C20H8Cl4N2 (P21/c): calculated and measured properties

Volume
- calculated, rVV10: 11.56 Å³/atom
- calculated, r2SCAN+D3(BJ): 11.63 Å³/atom
- calculated, CHGNet 0.3.0+D3(BJ) (machine-learned potential): 11.52 Å³/atom
- expt.: 11.88 Å³/atom (150 K, diffraction)